Within DFT (r2SCAN), Rb2CdPb (Cmcm) is found to have a formation energy of -0.27 eV per atom.

Ru substituting for Co in B2 CoFe (Pm-3m) (1 in 16) was studied in DFT (r2SCAN), where its density of states within about 0.4 eV of the Fermi level equals 0.454 states/eV per atom, its spin polarisation near the Fermi level equals -40.34 %, its net spin moment of the cell equals 75.52 μB and its largest spin moment on one atom equals 3.003 μB.

Substitutional Bi on the vanadium site (Bi_V) (site 1 of 3) in V3HfO8 (Pmmm) (1 of 9 replaced) was studied in DFT (PBEsol), where its density of states within about 0.4 eV of the Fermi level equals 0.445 states/eV per atom, its spin polarisation near the Fermi level equals 91.43 %, its net spin moment of the cell equals 7 μB and its largest spin moment on one atom equals 0.995 μB.

Within DFT (PBEsol), Co3GaZr8 (P422) is found to have a longitudinal speed of sound in a polycrystal of 4.560 km/s, a transverse speed of sound in a polycrystal of 1.744 km/s and an elastic Debye temperature of 224.3 K.

Mo2NbTaS8 (Pmm2) was studied in rVV10, where its density of states within about 0.4 eV of the Fermi level equals 0.372 states/eV per atom.

Within EAM (force field), Zr4CoAg (P4/mmm) is found to have a volume of 19.9 Å³ per atom.

A neutral B interstitial in Sc4BiTe2Se (P2/m) (32-atom cell, from the pure elements) was studied in PET-OMat-S (machine-learned potential), where its formation energy equals 2.01 eV.

CaAs (P-62m) was studied in DFT-LDA, where its density of states within about 0.4 eV of the Fermi level equals 0.137 states/eV per atom.

Within DFT (r2SCAN), W3GaAl3Ge2 (C2) is found to have a density of states within about 0.4 eV of the Fermi level of 0.327 states/eV per atom.

A neutral Cu-on-Pd antisite defect (Cu_Pd) (6-fold site) in CuPd5Se8 (I-4m2) (28-atom supercell) was studied in DFT (PBEsol), where its density of states within about 0.4 eV of the Fermi level equals 0.525 states/eV per atom.

InMgLiO3 (Imm2) was studied in DFT (r2SCAN), where its volume equals 10.2 Å³ per atom.

FeSb4 (C2221) was studied in hybrid DFT (HSE06), where its calculated widest gap near the Fermi level equals 0.936 eV and its calculated gap between filled and empty levels equals 0.936 eV.

In experiments on Zn2MgO3 (alloy, P63mc), the band gap is 3.99 eV (film, optical transmission). Within DFT (r2SCAN), Zn2MgO3(11-20) surface (P-3m1) (film thickness 6.0 Å) is found to have a calculated smallest direct gap of 1.150 eV.

Within DFT (r2SCAN), Cu2RhBa(11-20) surface (R-3m) (film thickness 4.3 Å) is found to have a work function of 3.50 eV.

The (010) surface of PtAu5 (Cmmm) (6.0 Å film) was studied in r²SCAN+SOC, where its surface energy equals 1.19 J/m².

Within DFT-LDA, the neutral N vacancy (V_N) (site 1 of 2) in Zr2Y3N4 (P-3m1) (36-atom supercell) is found to have a density of states within about 0.4 eV of the Fermi level of 0.448 states/eV per atom.

Within hybrid DFT (HSE06), the neutral Ga vacancy (V_Ga) (next to 2 P and 2 Sb) in Ga8P5Sb3 (R3) (32-atom supercell) is found to have a calculated gap between filled and empty levels of 0.000 eV.

Al4Fe5Si(1 1 0) surface (P4/mmm) (film thickness 8.0 Å) was studied in BLYP, where its magnetic moment equals 0.56 μB per atom.

Al6PAs5(1 0 0) surface (C2) (film thickness 17.9 Å) was studied in DFT (PBEsol), where its surface energy equals 0.82 J/m².

Within DFT (r2SCAN), Al4AuPt3La2 (P-4m2) is found to have a density of states within about 0.4 eV of the Fermi level of 0.640 states/eV per atom.

Cd substituting for Ga (next to 4 As) in Ga5As4Sb (I-4) (1 in 20) was studied in PET-MAD-S 1.6 (machine-learned potential), where its substitution energy equals 0.66 eV.

Within rSCAN, Ga3As2N (Cmc21) is found to have a calculated band gap of 1.10 eV.

Substitutional Zn on the Rh site (Zn_Rh) in CoRhRu (P3m1) (1 of 9 replaced) was studied in DFT (r2SCAN), where its density of states within about 0.4 eV of the Fermi level equals 1.137 states/eV per atom, its spin polarisation near the Fermi level equals -13.54 % and its largest spin moment on one atom equals 2.004 μB.

VNbLi2Se4 (P-6m2) was studied in hybrid DFT (HSE06), where its calculated smallest direct gap equals 0.638 eV.

Li2MgI4 (Cmmm) was studied in SCAN, where its calculated widest gap near the Fermi level equals 4.003 eV and its calculated gap between filled and empty levels equals 4.003 eV.

Within DFT (r2SCAN), Zn3Mg2SSe4(11-20) surface (R3m) (film thickness 6.0 Å) is found to have an ionization energy of 6.07 eV.

The (010) surface of Sr2GeNAs (P21/m) (7.9 Å film) was studied in PET-MAD-S 1.6 (machine-learned potential), where its surface energy equals 0.56 J/m².

The neutral Cu vacancy (V_Cu) in AuCuLaGe2 (I-4m2) (25-atom supercell) was studied in HISS, where its density of states within about 0.4 eV of the Fermi level equals 0.254 states/eV per atom.

Within vdW-DF-C09, Sn4CuCo2(10-11) surface (R-3m) (film thickness 7.0 Å) is found to have a density of states within about 0.2 eV of the Fermi level of 0.750 states/eV per atom.

Within PET-MAD-S 1.6 (machine-learned potential), substitutional Se on the S site (Se_S) in Y2TeS (P63/mmc) (1 of 8 replaced) is found to have a substitution energy of 0.56 eV.

Within r²SCAN+SOC, Zn6AgAu8(0001) surface (R-3) (film thickness 10.6 Å) is found to have a work function of 4.69 eV.

IrRbTe2 (R-3m) was studied in DFT (PBEsol) (remark: doubtful), where its hole mass (harmonic mean over directions) equals 0.986 m_e.